Calculated properties

| crystal | space group | system | functional | remark | volume [Å³ per atom] | measured |
|---|---|---|---|---|---|---|
| BaSr | Fd-3m | - | r²SCAN-L | - | 59 | - |
| NbAu₄ intermetallic | Fmmm, #69 | - | DFT (PBEsol) | doubtful: it relaxed to a cell whose proportions differ from the given one's by over 8% | 17 | - |
| AuIn intermetallic | P4/nmm, #129 | - | DFT (r2SCAN) | - | 22 | - |
| Nb₃W₂Mo intermetallic | P2/m, #10 | +1.5% strain applied along the [001] axis | DFT (r2SCAN) | - | 17 | - |
| PdCu₄ intermetallic | I4/m, #87 | +2.25% strain applied along the [001] axis | DFT (r2SCAN) | - | 12 | unstrained PdCu4 (P42/m): volume = 12.44 Å³/atom (diffraction) |
| Sr₂AsCl | R3̄m, #166 | - | r²SCAN+SOC | - | 31 | - |
| In₅Ga₂Sb₇ (indium gallium antimonide) | I4̄m2, #119 | - | r²SCAN+D3(BJ) | - | 33 | - |
| PbCsCO₃F | P6̄m2, #187 | under biaxial strain of +1% in the (0001) plane | hybrid DFT (HSE06) | - | 19 | unstrained PbCsCO3F (P-6m2): volume = 18.35 Å³/atom (293 K, diffraction) |
| BaPtGa₃ intermetallic | I4mm, #107 | - | DFT (r2SCAN) | - | 22 | - |
| KMnSe2 | I-4m2 | - | optB88-vdW | - | 26 | - |
| CaLa₂Co₂ intermetallic | P2/m, #10 | - | OFR2 | - | 26 | - |
| Y₃AlHf₂N₄ (yttrium aluminum hafnium nitride) | Cm, #8 | - | HSE06+D3(BJ) | - | 15 | - |
| cubic antiperovskite SnSr₃O | - | under biaxial strain of +2.4% in the (001) plane | DFT (PBEsol) | - | 27 | - |
| Ti5Ru | P4/mmm | - | r²SCAN+SOC | - | 16 | - |
| ScBrI₂ | C2/m, #12 | - | rVV10 | - | 35 | - |
| AuAgIn₄ intermetallic | P4/mmm, #123 | - | optPBE-vdW | - | 26 | - |
| Ca₃Al₄Zn₂ intermetallic | P6̄2m, #189 | - | SCAN+rVV10 | - | 21 | - |
| copper indium ditelluride (CuInTe₂) | R3m, #160 | - | DFT (PBEsol) | - | 29 | CuInTe2 (I-42d): volume = 29.33 Å³/atom (diffraction) |
| GaBr₂I | P1̄, #2 | pressure: 6 GPa | DFT (LDA) | - | 25 | - |
| Pd₆CuNiZn₄ intermetallic | I4/mmm, #139 | - | r²SCAN+rVV10 | doubtful: a missing or small moment may come from starting with too little spin, or none | 13 | - |
| ordered MoS₀.₅SeTe₀.₅ | Pm, #6 | under biaxial strain of -2% in the (001) plane | SevenNet-l3i5+D3(BJ) (machine-learned potential) | - | 20 | - |
| CsAgHgSe₂ (cesium silver mercury selenide) | I4̄m2, #119 | - | r²SCAN+D3(BJ)-ATM | - | 29 | - |
| CaCuP (calcium copper phosphide) | P6₃/mmc, #194 | - | DFT (PBEsol) | - | 18 | - |
| elemental phosphorus (P) | R3̄m, #166 | - | HSE06+D3(BJ) | - | 23 | P (Cmce): volume = 19.03 Å³/atom (293 K, diffraction) |
| MgCu₂SiO₄ | C2/m, #12 | - | r²SCAN+D3(BJ) | - | 10 | - |
| MgZrCo4 | F-43m | - | hybrid DFT (HSE06) | - | 14 | - |
| Ba₃Mn₂O₅ (barium manganese oxide) | Immm, #71 | - | hybrid DFT (HSE06) | not the ground state | 16 | - |
| MoRu₂Ni intermetallic | P4/mmm, #123 | - | SOGGA | - | 13 | - |
| rubidium niobate (RbNbO₃) | R3m, #160 | - | DFT (LDA) | - | 13 | RbNbO3 (P-1): volume = 17.27 Å³/atom (diffraction) |
| CoSnGe (cobalt tin germanide) | F4̄3m, #216 | - | DFT (PBEsol) | - | 17 | - |
| ZrAuSn2 | P4/mmm | - | TPSS | - | 21 | - |
| NbNiSn | F-43m | - | MACE-MPA-0 (machine-learned potential) | - | 18 | - |